Calculated properties

Formula & Space group & System & Functional & Theoretical bandgap [eV] & experimental value \\
\hline
orthorhombic O2 Si1 & Ima2 & ε_biax = +0.5% in the (001) plane & PBE0@PBE & 8.16 & unstrained O2 Si1 (phase not stated): band gap = 8.8 eV (approximate value) \\
orthorhombic Ag12 Sb1 Sn3 & Pmm2 & - & MS2 & 0.00 & - \\
trigonal Cd2 Se2 Sn1 Te1 & P3m1 & at 6 GPa & DFT (r2SCAN) & 0.00 & - \\
rhombohedral YOF & R3̄m & initial space group C2/m & GW (G₀W₀@PBE) & 7.11 & band gap = 7.2 eV (powder) \\
orthorhombic ordered W₀.₇₅Mo₀.₂₅S₂ & Pmm2 & ε_biax = -3.6% in the (010) plane & GW (G₀W₀@PBE) & 1.34 & W0.75Mo0.25S2 (alloy, P63/mmc): band gap = 2.27 eV (1 layer, 300 K, scanning tunnelling spectroscopy) \\
BeZnS2 & I-42d & - & PBE0@PBE & 4.88 & - \\
hexagonal Ga1 S1 & P6₃/mmc & starting from the wurtzite structure & DFT (LDA) & 0.00 & Ga1 S1 (phase not stated): band gap = 2.53 eV (single crystal, 298 K, indirect) \\
Ta2O5 & Cmmm & - & DFT (LDA) & 1.97 & Ta2O5 (Amm2): band gap = 4.0 eV (powder, diffuse reflectance) \\